First-principles data

PBEsol gives ordered Cd0.5Hg0.5Se [R3m, rhombohedral] a bulk modulus of 52 GPa.

r2SCAN predicts that theta-tantalum nitride has a volume of 10.8 Å³ per atom. In experiments on it, the volume is 10.78 Å³/atom (diffraction).

PBEsol gives AuZn [Pm-3m, cubic] (fixed CuZn cell) a density of states within about 0.2 eV of the Fermi level of 0.206 states/eV per atom, a mean Fermi velocity of 15.09 10⁵ m/s, a Drude plasma energy (mean over directions) of 10.33 eV and a resistivity times mean free path, ρλ (mean over directions) of 7.216 10⁻¹⁶ Ω m².

PBE0@PBE gives ordered ZnSe0.5Te0.5 [P-4m2, tetragonal] a calculated band gap of 2.61 eV. In experiments on ZnSe0.5Te0.5 (alloy, F-43m), the band gap is 2.12 eV.